{"formula": "Mg2GeSnO6", "sg": "Cc", "case": "(100) plane strained biaxially by +1.5%", "xc": "AM05", "calculated smallest direct gap [eV]": 2.268}
{"formula": "Cd3Hf2SnO9 (cadmium hafnium tin oxide)", "sg": "P3m1", "case": "at the lattice parameters of Pb3Hf2SnO9", "xc": "r2SCAN", "calculated smallest direct gap [eV]": 0.896}
{"formula": "rhombohedral NbKO3", "sg": "R3m", "case": "[11-20] axis strained uniaxially by +2%", "xc": "GW (G0W0@LDA)", "calculated smallest direct gap [eV]": 4.447}
{"formula": "GeZrSi2O8", "sg": "I-4m2", "xc": "PBEsol", "calculated smallest direct gap [eV]": 1.555}
{"formula": "ScLuIn2O6 (scandium lutetium indium oxide)", "sg": "P-3m1", "case": "at p = 5 GPa", "xc": "PBEsol", "remark": "doubtful", "calculated smallest direct gap [eV]": 2.397}
{"formula": "Pb2SiGeN4", "sg": "P3m1", "xc": "HSE06@PBE", "calculated smallest direct gap [eV]": 2.191}
{"formula": "Mg3PAs", "sg": "Cmme", "xc": "HSE06@PBE", "calculated smallest direct gap [eV]": 1.321}
{"formula": "Sc2O3 (scandium oxide)", "sg": "R-3c", "case": "[1-100] axis strained uniaxially by -1%", "experimental value": "unstrained Sc2O3 (Ia-3): band gap 5.9 eV (single crystal)", "xc": "HSE03", "calculated smallest direct gap [eV]": 5.938}
{"formula": "Rb4GeS4", "sg": "P-43m", "xc": "HSE06@PBE", "calculated smallest direct gap [eV]": 3.362}
{"formula": "Ga4Se3S", "sg": "P3m1", "xc": "LDA", "calculated smallest direct gap [eV]": 0.899}
{"formula": "α-LiAlO2", "sg": "R-3m", "case": "at 12 GPa", "xc": "GW (G0W0@PBE)", "calculated smallest direct gap [eV]": 9.938}
{"formula": "Y4MgZnS8", "sg": "F-43m", "case": "-0.75% uniaxial strain along [111]", "xc": "HSE06@PBE", "calculated smallest direct gap [eV]": 2.158}
{"formula": "wurtzite BeTe", "experimental value": "BeTe (F-43m): smallest direct gap 4.2 eV", "xc": "HSE06@PBE", "calculated smallest direct gap [eV]": 3.487}
{"formula": "HfZrO4 (hafnium zirconium oxide)", "sg": "R-3m", "case": "at the lattice parameters of HfTiO4", "xc": "vdW-DF", "calculated smallest direct gap [eV]": 4.007}
{"formula": "trigonal SbI3", "case": "at p = 2 GPa", "experimental value": "SbI3 (R-3) at ambient pressure: band gap 2.3 eV", "xc": "GLLB-SC", "calculated smallest direct gap [eV]": 2.928}
{"formula": "GeZn5O6", "sg": "P3m1", "xc": "PBE", "calculated smallest direct gap [eV]": 0.816}
{"formula": "BaPbSn2O6 (barium lead tin oxide)", "sg": "P4/mmm", "case": "[110] axis strained uniaxially by -1.6%", "xc": "r2SCAN", "calculated smallest direct gap [eV]": 2.636}
{"formula": "Al5InN6", "sg": "P2/m", "xc": "HSE06", "calculated smallest direct gap [eV]": 4.960}
{"formula": "AlGaIn2SbAs3", "sg": "Pmm2", "case": "+2% [010] uniaxial strain, lateral dimensions fixed", "xc": "HSE06", "calculated smallest direct gap [eV]": 0.818}
{"formula": "Pb2SSe", "sg": "R-3m", "case": "+3% biaxial strain in the (11-20) plane", "experimental value": "unstrained PbS0.5Se0.5 (alloy, Fm-3m): band gap 0.33 eV (300 K)", "xc": "HSE06", "calculated smallest direct gap [eV]": 0.995}
{"formula": "HfTiSi2O8", "sg": "I-4m2", "xc": "PBEsol", "calculated smallest direct gap [eV]": 2.555}
{"formula": "SnSi5 (tin silicide)", "sg": "P3m1", "xc": "r2SCAN", "calculated smallest direct gap [eV]": 0.695}
{"formula": "Ca6Sb3Br2Cl", "sg": "P31m", "case": "on the lattice of Ca6As3Br2Cl", "xc": "PBE0@PBE", "calculated smallest direct gap [eV]": 2.391}
{"formula": "PbCrO4", "sg": "Pnma", "experimental value": "PbCrO4 (P21/c): optical gap 2.3 eV (at room temperature, by optical absorption, on a natural crystal)", "xc": "r2SCAN", "calculated smallest direct gap [eV]": 2.024}
{"formula": "Pb3ZrTi2O9", "sg": "Cm", "xc": "PBE", "calculated smallest direct gap [eV]": 2.434}
{"formula": "Ba2LaTaO6 (barium lanthanum tantalum oxide)", "sg": "R-3", "xc": "PBEsol", "calculated smallest direct gap [eV]": 3.853}
{"formula": "Hg2HfSe4 (mercury hafnium selenide)", "sg": "I-4", "xc": "LDA", "calculated smallest direct gap [eV]": 1.404}
{"formula": "ZnSiN2", "sg": "P3m1", "xc": "RPBE", "calculated smallest direct gap [eV]": 0.702}
{"formula": "SnGeO3", "sg": "C2/c", "xc": "LDA", "calculated smallest direct gap [eV]": 1.685}
{"formula": "B3 ZnO", "experimental value": "band gap 3.27 eV (zinc blende)", "xc": "HSE06@PBE", "calculated smallest direct gap [eV]": 2.351}
{"formula": "BiFe2AlO6 (bismuth iron aluminum oxide)", "sg": "R3", "xc": "PBEsol+U", "calculated smallest direct gap [eV]": 1.861}
{"formula": "PbCl2-type SrF2", "xc": "HSE06@PBE", "calculated smallest direct gap [eV]": 9.107}